QSGW with the vertex gives Na2ZrWN4 (I-4) a vertex-corrected QSGW band gap of 4.19 eV and a smallest direct gap in vertex-corrected quasiparticle self-consistent GW of 4.25 eV.
QSGW with the vertex predicts that antifluorite Na2O has a vertex-corrected QSGW band gap of 5.81 eV and a smallest direct gap in vertex-corrected quasiparticle self-consistent GW of 5.81 eV.
QSGW with the vertex gives HgSiO2 (Fd-3m) a vertex-corrected QSGW band gap of 2.82 eV and a smallest direct gap in vertex-corrected quasiparticle self-consistent GW of 3.63 eV.
QSGW with the vertex predicts that LiAgC2 (P-6m2) has a vertex-corrected QSGW band gap of 3.47 eV and a smallest direct gap in vertex-corrected quasiparticle self-consistent GW of 4.41 eV.
QSGW with the vertex predicts that CaO has a vertex-corrected QSGW band gap of 7.32 eV and a smallest direct gap in vertex-corrected quasiparticle self-consistent GW of 7.75 eV. Measurements on it find a band gap of 7.0 eV and a smallest direct gap of 6.88 eV (NaCl type, single crystal, 2 K, direct gap at X point).
QSGW with the vertex gives NaAuF4 (I4/mcm) a vertex-corrected QSGW band gap of 7.17 eV and a smallest direct gap in vertex-corrected quasiparticle self-consistent GW of 7.17 eV.
QSGW with the vertex predicts that MgTiN2 (R-3m) has a vertex-corrected QSGW band gap of 1.49 eV and a smallest direct gap in vertex-corrected quasiparticle self-consistent GW of 2.58 eV.
QSGW with the vertex gives LiClO4 (I-42m) a vertex-corrected QSGW band gap of 10.77 eV and a smallest direct gap in vertex-corrected quasiparticle self-consistent GW of 11.46 eV.
QSGW with the vertex predicts that KLi2Bi (Fm-3m) has a vertex-corrected QSGW band gap of 1.65 eV and a smallest direct gap in vertex-corrected quasiparticle self-consistent GW of 1.65 eV.
QSGW with the vertex predicts that Sc2CF2 (R-3m) has a vertex-corrected QSGW band gap of 2.30 eV and a smallest direct gap in vertex-corrected quasiparticle self-consistent GW of 2.73 eV.
QSGW with the vertex predicts that hexagonal LiBH4 (P6_3mc) has a vertex-corrected QSGW band gap of 10.44 eV and a smallest direct gap in vertex-corrected quasiparticle self-consistent GW of 10.83 eV.
QSGW with the vertex predicts that Sr2AuAs (Fm-3m) has a vertex-corrected QSGW band gap of 1.06 eV and a smallest direct gap in vertex-corrected quasiparticle self-consistent GW of 1.32 eV.
QSGW with the vertex gives Na2LiPO4 (Pc) a vertex-corrected QSGW band gap of 9.76 eV and a smallest direct gap in vertex-corrected quasiparticle self-consistent GW of 9.87 eV.
QSGW with the vertex gives Ag2GeS3 (Cmc21) a vertex-corrected QSGW band gap of 1.99 eV and a smallest direct gap in vertex-corrected quasiparticle self-consistent GW of 2.11 eV. As measured, it has a band gap of 2.04 eV (powder, UV-vis diffuse reflectance) and a smallest direct gap of 2.13 eV (powder, UV-vis diffuse reflectance).
QSGW with the vertex gives Cs2(N3)Br (I4/mmm) a vertex-corrected QSGW band gap of 7.45 eV and a smallest direct gap in vertex-corrected quasiparticle self-consistent GW of 7.45 eV.